Simulation summary

Q: What does r²SCAN+rVV10 give for Bi₃In₄Sb in Fm3̄m, cubic?
A: The net magnetization is 0.00 μB/atom.

Task: estimate the HSE06 result for zinc tin nitride in P4̄m2, tetragonal.
Answer: calculated minimum direct band gap 1.11 eV and calculated E_g^SOC 1.11 eV

Q: What does r²SCAN+rVV10 give for lead hafnium oxide in R3c, rhombohedral?
A: The net magnetization is 0.00 μB/atom.

Q: What does r²SCAN+rVV10 give for an AlAs₃In₃LiSe₂(001) slab in Imm2, orthorhombic (remark: may be polar)?
A: The surface energy per unit area is 0.99 J m⁻².

Task: estimate the PBE0 result for Ba₃C₃N₁₀O₆Si₆ in P3, trigonal.
Answer: average volume per atom 15.3 Å³ per atom

Task: estimate the HSE06 result for AlGa₂N₃ in P3m1, trigonal.
Answer: calculated minimum direct band gap 3.48 eV
When AlGa2N3 (alloy, P63mc) is measured, the band gap is 4.09 eV (film, photoluminescence peak).

Q: What does r2SCAN give for a GeMoSi₃Ti(001) slab in P4mm, tetragonal?
A: The surface energy per unit area is 1.51 J m⁻².

Q: What does r2SCAN give for caesium aluminate in Cmce, orthorhombic (temperature: 300)?
A: The lattice thermal conductivity along the most conductive direction at room temperature (BTE, r2SCAN) is 5.32 W/(m·K), the directionally averaged lattice thermal conductivity κ_l at room temperature for a monoisotopic composition (Peierls–Boltzmann equation, r2SCAN) is 3.59 W/(m·K), the four-phonon contribution to the total scattering rate of heat-carrying phonons at room temperature (BTE, r2SCAN) is 10.2 %, the phonon mean free path at which the normalized cumulative κ_L reaches 0.5 (BTE with r2SCAN, T = 300 K) is 4.8 nm, the lattice thermal conductivity along the a axis at room temperature from the Boltzmann transport equation with r2SCAN is 5.32 W/(m·K) and the lattice contribution to the thermal conductivity along b at room temperature (Boltzmann transport, r2SCAN meta-GGA) is 0.84 W/(m·K).

Q: What does r2SCAN give for Cu₃KO₂ in P3̄m1, trigonal?
A: The electronic dielectric permittivity ε_el (r2SCAN meta-GGA) is 4.90.

Q: What does r²SCAN+rVV10 give for the (11-20) surface of wurtzite BeSe in P63mc?
A: The surface energy per unit area is 0.65 J m⁻².

Q: What does Boltzmann equation in r²SCAN+rVV10 give for Cu₂P₂Th in P3̄m1, trigonal (temperature: 300, grain: 50)?
A: The Tr(κ_L)/3 at room temperature from DFT (r2SCAN) and the Boltzmann transport equation is 9.92 W/(m·K), the worst-direction phonon thermal conductivity k_ph at room temperature (Boltzmann transport, r2SCAN) is 5.58 W/(m·K), the lattice thermal conductivity anisotropy ratio κ_max/κ_min at room temperature (BTE, r2SCAN) is 2.16, the mean relative phonon linewidth at room temperature (BTE, r2SCAN) is 0.79 %, the fractional contribution of intermode tunnelling to κ_ph at room temperature from the phonon Boltzmann equation in r2SCAN is 0.70 % and the mean phonon thermal conductivity κ_ph at room temperature and 50 nm grain size calculated using r2SCAN with van der Waals corrections is 5.1 W/(m·K).

Q: What does r2SCAN give for Cs₃Hf₂KO₆ in P1̄, triclinic?
A: The rigidity modulus is 21 GPa and the Young modulus is 54 GPa.

Q: What does HSE06 give for Ba₆O₁₁PtTi₂ in Immm, orthorhombic?
A: The calculated E_g^SOC is 2.85 eV.

Task: estimate the PBEsol result for an Al₆Cu₃Sr₂Zn₈(101̄1) slab in R3̄m, rhombohedral.
Answer: E_vac − E_F 3.73 eV

Q: What does r2SCAN give for H₄MgZr in P4/mmm, tetragonal?
A: The net magnetization is 0.00 μB/atom.

Q: What does r²SCAN+rVV10 give for MgBeSe2 in P3m1?
A: The heat of formation is -1.05 eV per atom.

Task: estimate the r²SCAN+rVV10 result for willemite-II trisilicon tetranitride.
Answer: density 3.50 g/cm3, formation energy ΔE_cp relative to the most competing phases 89 meV atom⁻¹ and cohesive energy 6.05 eV per atom
In experiments on Si3N4 (hexagonal), the cohesive energy is 5.93 eV per atom (atomization energy from thermochemical data at 298 K). In experiments on Si3N4 (phase not stated), the density is 3.2 g/cm³.

Q: What does HSE06+D3 give for vanadyl arsenate in P4/n, tetragonal (temperature: 300)?
A: The highest principal lattice thermal conductivity at room temperature from the Peierls–Boltzmann equation with the HSE06 hybrid functional is 11.63 W/(m·K), the Tr(κ_L)/3 of the isotope-pure crystal at room temperature from the phonon Boltzmann equation with HSE06 is 8.91 W/(m·K), the four-phonon scattering fraction for heat-carrying phonons at room temperature (BTE, HSE06) is 8.2 %, the phonon MFP at 50% of cumulative κ_L at room temperature from the HSE06 Boltzmann transport equation is 35.7 nm, the lattice thermal conductivity along the a axis at room temperature from the Boltzmann transport equation with HSE06 is 11.63 W/(m·K) and the κ_ph,b (300 K, HSE06 BTE) is 11.63 W/(m·K).

Task: estimate the r2SCAN result for a CdSc₂Zn(111) slab in Fm3̄m, cubic.
Answer: surface energy per unit area 1.44 J m⁻²

Q: What does PBEsol give for MoSi₃Zr₄ in I4/mcm, tetragonal?
A: The heat of formation is -0.87 eV per atom.

Q: What does r²SCAN+U give for beta-V2O5 in P21/m?
A: The density is 3.71 g/cm3 and the formation energy ΔE_cp relative to the most competing phases is 27 meV atom⁻¹.
Measurements on V2O5 (rhombic, Pmmn) find a density of 3.357 g/cm³ (291 K).

Q: What does r2SCAN give for GaNTi₃ in Pm3̄m, cubic?
A: The heat of formation is -1.06 eV per atom.

Task: estimate the r2SCAN result for Ge₂HoRh in Immm, orthorhombic.
Answer: average volume per atom 18.6 Å³ per atom

Task: estimate the r2SCAN result for MgNa₂Nb₄O₈ in P2/m, monoclinic.
Answer: density 5.74 g/cm3 and cohesive energy 6.08 eV per atom